Simulation summary

- zinc-blende ZnTe: DFT-PBEsol (remark: doubtful) average high-frequency dielectric constant 9.072, orientationally averaged refractive index in the long-wavelength limit 3.012; vs experiment: electronic permittivity = 7.28 (300 K), refractive index = 2.93 (cubic, point group -43m, single crystal, at 690 nm)
- β-NaS in P63/mmc, +1% uniaxial strain along [0001]: DFT-PBE (remark: doubtful) average high-frequency dielectric constant 4.043, orientationally averaged refractive index in the long-wavelength limit 2.011
- rhombohedral ScInN$_2$ in R$\bar{3}$m, rhombohedral: DFT-r2SCAN average high-frequency dielectric constant 8.079
- cubic Na$_3$AsS$_4$ in P$\bar{4}$3m, cubic, on the lattice of Na3TaS4: DFT-PBEsol average high-frequency dielectric constant 2.292, orientationally averaged refractive index in the long-wavelength limit 1.514, refractive index difference n$_e$ − n$_o$ 0.000
- monoclinic Hg$_2$ZnTe$_3$ in C2, monoclinic: r2SCAN+D3(BJ) (remark: doubtful) average high-frequency dielectric constant 11.14, orientationally averaged refractive index in the long-wavelength limit 3.338
- vacancy-ordered double perovskite Rb$_2$PtBr$_6$: DFT-PBE (remark: doubtful) average high-frequency dielectric constant 3.722, orientationally averaged refractive index in the long-wavelength limit 1.929
- Cs2AgBiCl6 double perovskite in Fm-3m: DFT-PBE average high-frequency dielectric constant 3.994, orientationally averaged refractive index in the long-wavelength limit 1.998, refractive index difference n$_e$ − n$_o$ 0.000
- willemite-II Si$_3$N$_4$ in I$\bar{4}$3d, cubic: PBE+D3 average high-frequency dielectric constant 4.659; vs experiment: Si3N4 (phase not stated): electronic permittivity = 4
- gamma-CuI in F$\bar{4}$3m, cubic, -0.75% biaxial strain in the (111) plane: DFT-PBEsol (remark: doubtful) average high-frequency dielectric constant 6.678, orientationally averaged refractive index in the long-wavelength limit 2.584; vs experiment: unstrained CuI (F-43m): electronic permittivity = 4.84, refractive index = 2.346 (at 589 nm, 298 K)
- rhombohedral InSbSe$_2$Te in R3m, rhombohedral: PBE+D3(BJ) (remark: doubtful) average high-frequency dielectric constant 25.79
- trigonal WMoS$_2$Se$_2$ in P3m1, trigonal, +2.4% biaxial strain in the (0001) plane, other dimensions held: PBE+D3(BJ) (remark: doubtful) average high-frequency dielectric constant 13.13, orientationally averaged refractive index in the long-wavelength limit 3.624
- tetragonal K$_3$NbO$_8$ in I$\bar{4}$2m, tetragonal, on the lattice of Rb3NbO8: DFT-PBE average high-frequency dielectric constant 2.534, orientationally averaged refractive index in the long-wavelength limit 1.592, refractive index difference n$_e$ − n$_o$ -0.017